Compound, Space group, System, lab value, Theory, Remark, Result
CoNiAgIr, "Pmm2, orthorhombic", under uniaxial strain of -1% in the [010] direction, -, SevenNet-l3i5 (machine-learned potential), -, volume 14 Å³ per atom
LuBiO4, "C2/c, monoclinic", fixed ScBiO4 cell, -, DFT-HSE06, -, calculated band gap 2.5 eV
GaAlBAs3, "Imm2, orthorhombic", -, -, DFT (LDA), -, bulk modulus 89 GPa
B2 NiMn, -, under uniaxial strain of -0.8% in the [110] direction, -, DFT (LDA), -, net moment 2.2 μB per atom
CsLi2CeCl6, "R-3, rhombohedral", -, -, PBE0, -, volume 33 Å³ per atom
Zr4AgCu, Cmmm, -, -, DFT-PBEsol, -, bulk modulus 116 GPa
Sc2InAlN4, "R-3m, rhombohedral", (0001) plane strained biaxially by +0.75%, -, DFT-HSE06, -, calculated smallest direct gap 3.409 eV
Mg2RuIn2Ga, "C2/m, monoclinic", -, -, DFT (LDA), doubtful: it includes the strain energy of another functional's geometry, energy of mixing from Mg2RuGa3 and Mg2RuIn3 in the R-3m structure 14.52 meV/atom
ordered Hg0.25Cd0.75Te, "Amm2, orthorhombic", -, -, DFT (LDA), -, lowest optical phonon at the zone centre (negative if imaginary) 21.45 cm⁻¹
YGaTe3, "Cmc21, orthorhombic", -, -, rVV10, -, lowest optical phonon at the zone centre (negative if imaginary) 25.43 cm⁻¹
MoCd4, Im-3m, on the lattice of MoIn4, -, HISS, -, density of states within about 0.2 eV of the Fermi level 0.246 states/eV per atom; spin polarisation near the Fermi level -99.08 %; largest spin moment on one atom 3.044 μB
Zr2AuB2, "Cmmm, orthorhombic", fixed Ti2AuB2 cell, -, DFT-r2SCAN, -, "density of states within about 0.2 eV of the Fermi level 0.319 states/eV per atom; Drude plasma energy (mean over directions) 5.154 eV; resistivity times mean free path, ρλ (mean over directions) 12.13 10⁻¹⁶ Ω m²"
GaBAs2, "R3m, rhombohedral", -, -, DFT-r2SCAN, -, volume 18 Å³ per atom
MgZr2Sn, "P4/mmm, tetragonal", -, -, SCAN, doubtful: it includes the strain energy of another functional's geometry, energy of formation -0.4 eV per atom
CaLaFe2C2, "Imma, orthorhombic", -, -, DFT-r2SCAN, -, volume 17 Å³ per atom
Fe2NiSi, "Imm2, orthorhombic", -, -, DFT-HSE06, -, volume 11 Å³ per atom
D1a WNi4, -, under uniaxial strain of +1% in the [100] direction, -, optB88-vdW, -, density of states within about 0.2 eV of the Fermi level 0.905 states/eV per atom
Cu2HgGeS2Te2, "C2, monoclinic", -, -, DFT-r2SCAN, -, volume 24 Å³ per atom
LuAlCl6, "C2, monoclinic", -, -, MACE-MPA-0+D3(BJ) (machine-learned potential), -, bulk modulus 15 GPa
Hf3Co3Ni3In2Ga, Imm2, -, -, DFT-HSE06, -, density of states within about 0.4 eV of the Fermi level 0.136 states/eV per atom; spin polarisation near the Fermi level 86.93 %; largest spin moment on one atom 1.750 μB
Ag4SiGeTe6, "Cm, monoclinic", -, -, MACE-MPA-0 (machine-learned potential), -, volume 32 Å³ per atom
L12 CrNi3, -, under uniaxial strain of -1% in the [001] direction, -, LAK, -, net moment 1.1 μB per atom
Ag2CdGeS4, "I-4, tetragonal", (001) plane strained biaxially by +0.75%, unstrained Ag2CdGeS4 (Pna21): band gap 2.32 eV (UV/vis/NIR diffuse reflectance), DD-RSH-CAM, -, calculated smallest direct gap 2.464 eV
MgSc2Au, P4/mmm, -, -, DFT-PBEsol, -, lowest optical phonon at the zone centre (negative if imaginary) 98.98 cm⁻¹